Simulation summary

With r²SCAN+SOC, we obtain for a two-dimensional (2D) nanosheet of Ta3WSe8 a work function of 5.4 eV. With r2SCAN, we obtain for a two-dimensional (2D) nanosheet of 2H-tantalum disulphide (P6_3/mmc, no. 194) (thickness of 2 layers) a work function of 6.1 eV. When TaS2 (P63/mmc) is measured, the work function is 5.6 eV. Calculations on the (100) face of tetragonal cesium tribromocuprate(II) (I4/mmm, no. 139) (film 3.7 angstroms in thickness) with PBEsol yield a work function of 5.6 eV. With HSE06, we obtain for tetragonal Ti3Pt5(110) (P4/mmm, no. 123) (film 9.3 angstroms in thickness) a work function of 4.6 eV.